DFT results

According to r2SCAN+rVV10, MoSn4S10 (P-3m1) (remark: doubtful: it includes the strain energy of another functional's geometry) has an E_f of -0.56 eV per atom.

At the r2SCAN meta-GGA level, TiBi2FeO6 (R-3, rhombohedral) shows a unit-cell parameter a of 5.734 angstrom, a cell length c of 13.12 angstrom, a crystallographic density Dx of 8.240 g/cm^3, an average nearest-neighbor distance of 2.071 angstrom, a shortest bond length from Fe to its first coordination sphere of 2.130 angstrom and a distance from Fe to its farthest first-shell neighbor of 2.130 angstrom.

According to DFT (PBEsol), NiCu3Al4 (Cmmm) has a cell volume per atom of 12.5 Å^3/atom.

At the PET-OMat-S (machine-learned potential) level, Hf3Ti3GeSi2 (P-62m, hexagonal) shows an arithmetic mean of the Voigt and Reuss shear moduli of 71.35 GPa, a Young's modulus E in the Hill approximation of 182.2 GPa, an elastic tensor component C11 of 225.5 GPa, an elastic tensor component C12 of 80.91 GPa, an elastic tensor component C13 of 107.1 GPa and an elastic tensor component C33 of 182.8 GPa.

According to PET-OMat-S (machine-learned potential), Cr4TlGa (P4/nmm) (remark: doubtful: it relaxed to a cell whose proportions differ from the given one's by over 8%) has an elastic tensor component C44 of 61.60 GPa, a Poisson's ratio (Voigt–Reuss–Hill average) of 0.100, a polycrystalline longitudinal sound velocity of 3.650 km/s, a polycrystalline shear wave velocity of 2.433 km/s and a Debye temperature derived from elastic moduli of 323.3 K.

At the r2SCAN meta-GGA level, ScCo (Cmcm, orthorhombic) (on the lattice of YCo) shows a magnetic moment of 0.34 μB per atom.

In the lab, S (R-3) at ambient pressure shows a = 10.818, c = 4.28 Å. In the lab, S (epsilon rhombohedral (S6 rings), R-3) at ambient pressure shows a density of 2.14 g/cm³. According to HSE06+D3, S (R-3) (at 1.5 GPa) has a unit-cell parameter a of 10.57 angstrom, a cell length c of 4.160 angstrom, a crystallographic density Dx of 2.382 g/cm^3, an average nearest-neighbor distance of 2.041 angstrom and an average S-site bond length (2 nearest neighbors) of 2.041 angstrom.

At the DFT (PBEsol) level, MnGaAl3 (Imma, orthorhombic) (+1.5% biaxial strain in the (001) plane, other dimensions held) shows an average nearest-neighbor distance of 2.457 angstrom, a shortest bond length from Al to its first coordination sphere of 2.447 angstrom and a distance from Al to its farthest first-shell neighbor of 3.144 angstrom.